First-principles data

TaAuAg, (110) surface slab, approximately 8 Å thick; HSE; near-Fermi-level density of states (DOS, window half-width ≈ 0.2 eV): 0.527 states/eV per atom
Zr6PdSe2, (10-10) surface slab, ~13 Å thick, indexed on the ordered crystal's axes, outermost Zr replaced by Ti; HSE; near-Fermi-level density of states (DOS, window half-width ≈ 0.2 eV): 0.442 states/eV per atom; spin polarization ratio near the Fermi energy: -1.20 %; largest local magnetic moment (spin contribution): 1.448 Bohr magnetons
HfSn4Se10 (C2/m), As replacing Se (AsSe) (site 4 of 5), 1 out of 20; r2SCAN+rVV10 (remark: doubtful: it includes the strain energy of another functional's geometry); ΔE_sub: 1.76 eV
Cd2ZnSe3 (Imm2), (010) surface, 18.9 Å film; GGA-PBEsol; surface formation energy: 0.35 J m-2
Mo2SSe3 (Pmc21), sheet, 1 layer; LDA (remark: doubtful); conduction band minimum below the vacuum level: 4.39 eV
ordered Sn0.125Ge0.125Si0.75 (Pmm2), neutral Sn vacancy defect (VSn), 32-site supercell; GGA-PBEsol (remark: doubtful); net spin magnetic moment per cell: 0.393 Bohr magnetons; largest local magnetic moment (spin contribution): 0.055 Bohr magnetons
MgPd8(110) surface (I4/mmm), slab thickness = 11.7 Å; HSE; E_vac − EF: 5.06 eV
MgB7 (Imma); HISS+SOC; calculated widest gap in the density of states around EF: 2.499 eV; calculated HOMO-LUMO energy gap ΔEHL: 2.499 eV [experimental value: band gap 1.9 eV (single crystal, UV-vis spectroscopy)]
LiFeAs2O7 (C2); GGA-PBEsol; largest local magnetic moment (spin contribution): 3.999 Bohr magnetons [experimental value: ordered moment 4.28 μB (for Fe, incommensurate spiral structure, neutron powder diffraction)]
Cu2In2Sb(100) surface (C2/m), slab thickness = 17.2 Å; HSE; near-Fermi-level density of states (DOS, window half-width ≈ 0.2 eV): 0.297 states/eV per atom
Nb2VMo (F-43m), Hf replacing vanadium (Hf_V), 1 out of 8; r²SCAN; lattice parameter along the a axis: 6.400 Å; average nearest-neighbor distance at the 8-coordinate dopant site: 2.845 Å; ΔV/V (per-atom volumes): 1.527 %
AuSn, (110) surface slab, approximately 15 Å thick; r²SCAN; calculated energy band gap: 0.00 eV
BaPdNiGa (R3m); MACE-MPA-0 (machine-learned potential); formation energy from the elements: -0.48 eV per atom
Fr2NiF4 (I4/mmm); DD-r2SCANH; calculated energy band gap: 8.50 eV
Au4GeBi2 (P21/m), neutral antisite Au on the Bi sublattice (AuBi) (next to 6 Au and 1 Ge), 28-site supercell; HSE; near-Fermi-level density of states (DOS, window half-width ≈ 0.4 eV): 0.338 states/eV per atom
orthorhombic AgAlO2, Cd replacing Al (CdAl), 1 out of 8; PBEsol+U; calculated widest gap in the density of states around EF: 0.545 eV; calculated HOMO-LUMO energy gap ΔEHL: 0.000 eV [experimental value: undoped AgAlO2 (orthorhombic β, Pna21): band gap 2.95 eV]
HfRu2Ge(110) surface (Fm-3m), slab thickness = 6.6 Å; GGA-PBEsol; calculated energy band gap: 0.00 eV
GaAl3PAs3 (P3m1); HLE16; calculated widest gap in the density of states around EF: 1.742 eV; calculated HOMO-LUMO energy gap ΔEHL: 1.742 eV
SrInBF6 (P1), 2D slab, 2-layer slab; r2SCAN+rVV10 (remark: doubtful); hole eff. mass (directional harmonic avg.): 2.846 mₑ
ScFeAl5 (P4/mmm), neutral antisite Sc on the Al sublattice (ScAl) (12-fold site), 28-site supercell; PBEsol+DMFT; largest paramagnetic-state d-shell local moment at long times: 0.306 Bohr magnetons; maximum instantaneous local moment of a d shell: 1.668 Bohr magnetons
ZrRh5In4(110) surface (P4/mmm), slab thickness = 9.2 Å; SOGGA (remark: doubtful: it includes the strain energy of another functional's geometry); surface formation energy: 1.43 J m-2
As2S5 (Fdd2), Te replacing S (TeS) (next to 2 As), doped with 10% tellurium; r²SCAN; calculated widest gap in the density of states around EF: 2.090 eV; calculated HOMO-LUMO energy gap ΔEHL: 2.090 eV [experimental value: undoped As2S5 (amorphous): optical gap 2.2 eV (optical absorption edge)]
MoIr2(001) surface (I41/amd), slab thickness = 17.3 Å; r²SCAN; E_vac − EF: 5.07 eV
TiS2 (I41/amd); rev-vdW-DF2; calculated HOMO-LUMO energy gap ΔEHL: 0.000 eV